Simulation summary

[DFT-PBE] carbon (space group Fd-3m), -1% biaxial strain in the (001) plane: lowest optical phonon at the zone centre (negative if imaginary) = 1308 cm⁻¹, mean electronic relative permittivity = 5.831, long-wavelength refractive index (mean over directions) = 2.415, birefringence (extraordinary less ordinary index) = 0.029 [experiment: unstrained C (diamond, Fd-3m): electronic permittivity = 5.85 (square of refractive index), refractive index = 2.417 (visible light); unstrained C (graphite, P63/mmc): size of the birefringence = 0.5 (single crystal)]
[SevenNet-l3i5 (machine-learned potential)] δ-tungsten mononitride, +1.6% biaxial strain in the (0001) plane: volume = 10.6 Å³/atom [experiment: unstrained WN (P-6m2): volume = 10.23 Å³/atom (diffraction)]
[DFT-PBE] Pd3Rh3SbBi5 (space group Cm), +2.4% uniaxial strain along [010]: longest distance from Rh to its first shell of neighbours = 2.930 Å, mean transverse strain = -0.880 %
[optB88-vdW] cubic barium titanium oxide: electron effective mass = 0.59 m_e [experiment: BaTiO3 (P4mm): electron mass = 6.5 m_e (n-type)]
[HSE06@PBE] PbCdSe2 (space group Pmn21): calculated band gap = 0.37 eV
[PET-OMat-S+D3(BJ) (machine-learned potential)] Rb2Ni3S4 (space group Fmmm), -1.5% uniaxial strain along [010]: energy relative to the unstrained cell = 0.796 meV/atom, uniaxial stress, positive in tension = -0.823 GPa
[rVV10] Ti2CTe2 (space group I4/mmm): formation energy = -0.44 eV/atom
[MACE-MPA-0 (machine-learned potential)] Hf2VN3 (space group P-3m1): formation energy = -1.54 eV/atom
[DFT-PBE] Cd4HgZnS6 (space group Cm): hole mass (harmonic mean over directions) = 0.256 m_e
[DFT (LDA)] HfTiGeSi3 (space group C2): shortest distance from Si to its first shell of neighbours = 2.563 Å, longest distance from Si to its first shell of neighbours = 3.294 Å
[rev-vdW-DF2] WHfSe4 (space group P3m1): volume = 22.7 Å³/atom
[MACE-MPA-0 (machine-learned potential)] Mn3AlGe (space group Pm-3m), at 10 GPa: volume = 16.5 Å³/atom
[MACE-MPA-0+D3(BJ) (machine-learned potential)] InGa3TeSe3 (space group P3m1): bulk modulus = 31 GPa
[PBE+U] SrCa3Fe2O6 (space group Cm): formation energy = -2.63 eV/atom
[PBE+U] Ca2Cu2CrO5 (space group Cmmm): formation energy = -2.06 eV/atom
[PBEsol0] HP3-silicon(IV) sulfide, +1.5% biaxial strain in the (001) plane, other dimensions held: calculated band gap = 4.58 eV